Simulation summary

DFT-r2SCAN predicts that Ni3SbSn2 (Cmcm) has a ρ of 8.72 g/cm^3, an energy relative to the most stable decomposition products of -2 meV per atom, an E_coh of 4.08 eV/atom and a density of states at the Fermi level of 0.47 per eV per atom.

DFT-r2SCAN gives a neutral Ga vacancy in Ga2Si2O7 (P21/c) (Ga-rich) a formation enthalpy of 10.06 eV.

G₀W₀@r2SCAN gives α-LiGaO2 (R-3m) a theoretical G₀W₀ quasiparticle band gap of 7.01 eV. Experimentally, LiGaO2 (Pna21) has a band gap of 5.6 eV (powder, optical band gap).

DFT-r2SCAN gives CGe3Y5 (C2/m) (no spin) a V/N of 23.0 Å3/atom.

DFT-r2SCAN predicts that the (100) Cu7O12Sr surface (Im-3) has a surface energy γ of 1.11 J/m^2.

DFT-r2SCAN gives LiCuP (C2/m) a magnetic moment per atom of 0.00 μB per atom.

r2SCAN+rVV10 gives Cs2Se2 (Immm) a formation energy of -1.14 eV/atom.

DFT-r2SCAN predicts that CeHf2N4 (Pnma) has a ρ of 10.27 g/cm^3, an energy relative to the most stable decomposition products of 44 meV per atom and an E_coh of 6.91 eV/atom.

r2SCAN+rVV10, against HSE06's band edges gives an interstitial Br atom (Br(i)) in As2SeTe2 (R-3m) (remark: relaxed again to a volume 8% larger than its try's) a donor ionization energy of 0.14 eV, an acceptor transition level relative to the valence band maximum of 0.68 eV and a depth of the defect's deepest level from the nearer band edge of 0.14 eV.

DFT-HSE06 gives a neutral missing O atom (v(O)) in ilmenite-type cadmium metagermanate a ΔM_tot per vacancy of 0.00 μ_B.

DFT-r2SCAN gives wurtzite cadmium(II) telluride (P63mc) an electronic dielectric permittivity εel (r2SCAN meta-GGA) of 7.28. In experiments on CdTe (F-43m), the electronic permittivity is 7.21.

r2SCAN+DMFT at 600 K, paramagnetic predicts that wolframite-type manganese(II) molybdate (P2/c) (double counting: following, kelvin: 600) has a paramagnetic DMFT band gap of 1.5 eV, a largest long-lived local moment along one axis in paramagnetic DMFT of 4.74 μ_B and a largest instantaneous local magnetic moment along one axis from DMFT of 4.77 μ_B.